orthorhombic arsenic(V) oxide by r2SCAN -> volume 12.2 Å³/atom; vs measured: volume = 12.07 Å³/atom (diffraction)
B11 TiAu in P4/nmm by PET-OMATPES (a learned potential that was trained on r²SCAN), at its own relaxed structure and not DFT's -> volume 16.8 Å³/atom; vs measured: TiAu (Pm-3m): volume = 17.23 Å³/atom (diffraction)